{"formula": "ZrPdZn(11-20)", "sg": "P63/mmc, hexagonal", "xc": "r²SCAN", "surface energy [J/m²]": 1.90}
{"formula": "Hg3CdSe4", "sg": "Pmn21", "xc": "HSE", "computed least direct gap [eV]": 0.29, "computed band gap with spin-orbit coupling [eV]": 0.17}
{"formula": "Zn3SeS2", "sg": "Cc, monoclinic", "xc": "r²SCAN", "binding energy of a hydrogen-like donor [meV]": 31.7, "orbital radius of a hydrogen-like donor [Å]": 25.4, "static permittivity that screens a point charge": 8.9}
{"formula": "LiCuTe", "sg": "P4/nmm, tetragonal", "xc": "HSE", "computed least direct gap [eV]": 2.32, "computed band gap with spin-orbit coupling [eV]": 1.79}
{"formula": "Ca3Au3In", "sg": "Pnma, orthorhombic", "xc": "r²SCAN", "density [g/cm³]": 8.03, "energy above competing phases [meV/atom]": -6, "cohesive energy [eV/atom]": 3.52, "states at Fermi level [per eV per atom]": 0.43}
{"formula": "Tl2ZnGeTe4", "sg": "I-42m, tetragonal", "xc": "a search for surface states (r²SCAN)", "remark": "may differ on a face or cut of like energy; a narrow gap among heavy atoms, without spin-orbit coupling", "computed semilocal surface band gap [eV]": 0.73}
{"formula": "CdGaSbS", "sg": "Pca21", "xc": "r²SCAN+rVV10", "mean surface energy of the equilibrium shape [J/m²]": 0.56, "share of the equilibrium shape on its main form of face [%]": 29, "flatness of the equilibrium shape": 1.151, "formation energy of a 5 nm particle [eV per atom]": -0.345}
{"formula": "TlDy6S4", "sg": "C2/m", "case": "(131) surface", "xc": "r²SCAN", "remark": "on (131), next to Dy", "barrier to splitting adsorbed NH3 in r2SCAN [eV]": 0.82, "transition-state energy for splitting NH3 in r2SCAN [eV]": -0.148, "energy of NH3's fragments side by side in r2SCAN [eV]": -2.53}
{"formula": "Co3O2(BO3)", "sg": "Pbam, orthorhombic", "xc": "r²SCAN+U", "formation energy [eV per atom]": -1.66}
{"formula": "Er6MnBi2", "sg": "P-62m, hexagonal", "xc": "r²SCAN", "formation energy [eV per atom]": -0.55}
{"formula": "Rb2CdSnTe4(110)", "sg": "I-42m, tetragonal", "xc": "band alignment (HSE06, as a correction to r²SCAN+rVV10)", "remark": "about 2.1 eV less on a face of like energy", "margin for making hydrogen at pH 7 by HSE06 [eV]": 1.93}
{"formula": "CuAlTeSe(010)", "sg": "Cc, monoclinic", "xc": "band alignment (HSE06, as a correction to r²SCAN+rVV10)", "limiting barrier from CdTe by HSE06 [eV]": 0.01, "barrier for holes from CdTe by HSE06 at the most stable face [eV]": 0.01, "barrier for electrons from CdTe by HSE06 at the most stable face [eV]": 0.64}
{"formula": "In2V2O7", "sg": "Pnma, orthorhombic", "xc": "r²SCAN+U", "shear modulus [GPa]": 80, "Young's modulus [GPa]": 214}
{"formula": "Co3MnO8", "sg": "P63mc, hexagonal", "xc": "HSE", "net magnetic moment [μB per atom]": 0.00}
{"formula": "TiCu3Al2", "sg": "P-3m1, trigonal", "xc": "r²SCAN", "root-mean-square Fermi velocity [10⁵ m/s]": 4.71, "plasma frequency along a [eV]": 4.29, "plasma frequency along b [eV]": 4.29, "plasma frequency along c [eV]": 6.17}
{"formula": "BaSrLaBiO6", "sg": "P-1", "case": "(11-2) surface", "xc": "r²SCAN+rVV10", "surface energy [J/m²]": 1.15}
{"formula": "ZrPdAs(021)", "sg": "Pmmn, orthorhombic", "xc": "r²SCAN", "work function [eV]": 4.22}
{"formula": "Ti2Ni3Be", "sg": "P63/mmc, hexagonal", "case": "vacancy: Ti", "xc": "r²SCAN, with the LDA for the positron", "positron lifetime in the perfect crystal [ps]": 110, "share of the positron within 2 Å of the missing Ti [%]": 83}
{"formula": "TaW", "sg": "Fd-3m, cubic", "case": "nickel interstitial (Ni_i)", "xc": "r²SCAN", "remark": "sensitive to the k-mesh", "binding energy of one added Ni atom [eV]": -5.03}
{"formula": "As4Se3", "sg": "Pnma, orthorhombic", "case": "start: HSE06", "xc": "GW (G0W0 from HSE06)", "computed band gap [eV]": 2.62}
{"formula": "HoNbO4", "sg": "C2/c", "xc": "HSE", "remark": "4f levels left out", "computed least direct gap [eV]": 5.38, "measured": "band gap 4.93 eV (monoclinic fergusonite, powder, UV-vis diffuse reflectance)"}
{"formula": "Lu3Co2Ga3", "sg": "Cmcm, orthorhombic", "xc": "r²SCAN+rVV10", "largest atomic moment [μB]": 1.26, "magnetisation [T]": 0.00, "size of the spin polarisation at Fermi level [%]": 0.00, "lead of parallel spins over the best other order [meV per magnetic atom]": -30}
{"formula": "Ni2B(211)", "sg": "I4/mcm, tetragonal", "case": "NSP calculation", "xc": "RPBE", "surface energy [J/m²]": 1.90}
{"formula": "PtSe2", "sg": "R-3m, rhombohedral", "xc": "r²SCAN", "bulk modulus [GPa]": 30}